Calculated properties

## ordered TiSi0.5Ge0.5 (space group Pmmm)
PBEsol results
lowest ω_opt(Γ) (< 0 if imaginary): 91.17 1/cm

## Cs2HgF4 (space group I4/mmm), -1.5% biaxial strain in the (001) plane
LDA results
lowest ω_opt(Γ) (< 0 if imaginary): 49.44 1/cm
mean electronic dielectric constant ε_∞: 2.932

## BiSSbTe2, 2D sheet
MACE-MPA-0+D3(BJ) (machine-learned potential) results
lowest ω_opt(Γ) (< 0 if imaginary): 39.68 1/cm

## ordered MgIn0.5Al1.5O4 (space group R-3m)
SevenNet-l3i5 (machine-learned potential) results
lowest ω_opt(Γ) (< 0 if imaginary): 137.7 1/cm

## O2Ti (space group P3221)
PBE results
lowest ω_opt(Γ) (< 0 if imaginary): 18.84 1/cm
mean electronic dielectric constant ε_∞: 3.657
zero-frequency electronic refractive index (directional average): 1.912
birefringence Δn (n_e − n_o): 0.036
observed: O2Ti (phase not stated): refractive index = 2.7 (at 632 nm, 298 K); O2Ti (rutile, P42/mnm): electronic permittivity = 7.37 (weighted mean over directions), size of the birefringence = 0.287 (visible)

## AlFe (space group Pm-3m), +1.2% biaxial strain in the (001) plane
CHGNet 0.3.0 (machine-learned potential) results
lowest ω_opt(Γ) (< 0 if imaginary): 246.4 1/cm

## HfO9Pb3Ti2 (space group Pmm2)
SevenNet-l3i5 (machine-learned potential) results
lowest ω_opt(Γ) (< 0 if imaginary): 39.27 1/cm

## Cd2MgSe2Te (space group P3m1)
PBE results
lowest ω_opt(Γ) (< 0 if imaginary): 32.98 1/cm

## ordered Hf0.2Zr0.8N (space group I4/m)
MACE-MPA-0 (machine-learned potential) results
lowest ω_opt(Γ) (< 0 if imaginary): 106.8 1/cm

## BSb (space group P-6m2)
rev-vdW-DF2 results
lowest ω_opt(Γ) (< 0 if imaginary): -167.4 1/cm

## ordered In0.5Ga0.5P0.5As0.5 (space group R3m)
vdW-DF results
lowest ω_opt(Γ) (< 0 if imaginary): 57.49 1/cm

## AgNaSe (space group P4/nmm), -1.5% biaxial strain in the (001) plane
MACE-MPA-0 (machine-learned potential) results
lowest ω_opt(Γ) (< 0 if imaginary): 60.89 1/cm

## HfO6PbSr2 (space group I4/m)
SevenNet-0 (machine-learned potential) results
lowest ω_opt(Γ) (< 0 if imaginary): -106.3 1/cm

## BiKO2 (space group R-3m)
PBE+D3(BJ) results
lowest ω_opt(Γ) (< 0 if imaginary): 60.88 1/cm

## Al2CuTi3 (space group P2/m)
PET-OMat-S (machine-learned potential) results
lowest ω_opt(Γ) (< 0 if imaginary): 98.49 1/cm

## w-BN
PBEsol results
lowest ω_opt(Γ) (< 0 if imaginary): 469.6 1/cm
mean electronic dielectric constant ε_∞: 4.577
zero-frequency electronic refractive index (directional average): 2.139
birefringence Δn (n_e − n_o): 0.037
observed: BN (cubic): electronic permittivity = 4.5 (polycrystal, 298 K, hot-pressed compact of crystallites, infrared reflectivity oscillator analysis); BN (hexagonal layered (hBN), P63/mmc): size of the birefringence = 0.9 (single crystal, at 250 nm, optically negative, imaging spectroscopic ellipsometry); BN (zincblende, F-43m): refractive index = 2.1

## MoTe2, 2D sheet, -1% biaxial strain in its plane
PBE results
lowest ω_opt(Γ) (< 0 if imaginary): 114.0 1/cm

## LiTe4Ti2 (space group Fd-3m)
MACE-MPA-0 (machine-learned potential) results
lowest ω_opt(Γ) (< 0 if imaginary): 25.97 1/cm

## ordered Ge0.5Si0.5O2 (space group Cmmm), -1.5% biaxial strain in the (001) plane
rigid-ion Morse (force field) results
lowest ω_opt(Γ) (< 0 if imaginary): 168.8 1/cm

## O5VW (space group I4mm)
SevenNet-l3i5 (machine-learned potential) results
lowest ω_opt(Γ) (< 0 if imaginary): -434.6 1/cm

## HgCdSTe (space group P3m1)
PBEsol results
lowest ω_opt(Γ) (< 0 if imaginary): 23.37 1/cm

## Li2O3 (space group C2/m)
SevenNet-l3i5 (machine-learned potential) results
lowest ω_opt(Γ) (< 0 if imaginary): -215.6 1/cm

## ordered In0.5Ga0.5Se0.5Te0.5 (space group P4/mmm)
PBE results
lowest ω_opt(Γ) (< 0 if imaginary): -79.59 1/cm

## BaSrZr2O6 (space group Fm-3m)
PBE results
lowest ω_opt(Γ) (< 0 if imaginary): -135.5 1/cm